Computed values

[PBEsol+D3(BJ)] KLiSO₄ (space group F4̄3m): atomic volume = 15.7 Å³ per atom; vs experiment: KLiSO4 (P63): volume = 14.12 Å³/atom (diffraction)
[HISS] Ni₃Cu₂ (space group R3̄m), at 8 gigapascals (remark: doubtful): atomic volume = 11.2 Å³ per atom
[rMS-RPBEl] Ag₃ZnIn₂ (space group P4/mmm): atomic volume = 18.8 Å³ per atom
[SevenNet-0+D3(BJ) (machine-learned potential)] CaSnO₃ (space group R3c): atomic volume = 12.8 Å³ per atom; vs experiment: CaSnO3 (Pm-3m): volume = 10.97 Å³/atom (diffraction)